DFT results

1. Sr2MgO2I2 [C2/m, No. 12], biaxially strained by +1% in the (001) plane: PET-OMat-S (machine-learned potential) volume per atom 25.9 Å³ per atom
2. carbon dioxide (CO2) [Pnma, No. 62], under an applied pressure of 2 GPa: r2SCAN+D4 volume per atom 12.1 Å³ per atom [experiment: CO2 (Pa-3) at ambient pressure: volume = 14.82 Å³/atom (150 K, diffraction)]
3. AgAl [Cmcm, No. 63]: SG4 volume per atom 16.5 Å³ per atom [experiment: AgAl (R-3m): volume = 17.18 Å³/atom (diffraction)]
4. CeRhIn [P-62m, No. 189], biaxially strained by +0.75% in the (0001) plane: SOGGA11 volume per atom 22.0 Å³ per atom
5. CdO [Fm-3m], -4.5% uniaxial strain along [001]: LDA volume per atom 12.4 Å³ per atom [experiment: unstrained CdO (Fm-3m): volume = 12.95 Å³/atom (diffraction)]
6. PdPtB [P2/m, No. 10], biaxially strained by +2.25% in the (001) plane: r2SCAN volume per atom 13.1 Å³ per atom
7. C10H6F6N2O2 [P-1], at 2 GPa: HSE06+D3(BJ) volume per atom 9.1 Å³ per atom [experiment: C10H6F6N2O2 (P-1) at ambient pressure: volume = 10.64 Å³/atom (294 K, diffraction)]
8. Pd2AuAgSn4 [P-3m1, No. 164], +0.5% [0001] uniaxial strain: r2SCAN volume per atom 21.5 Å³ per atom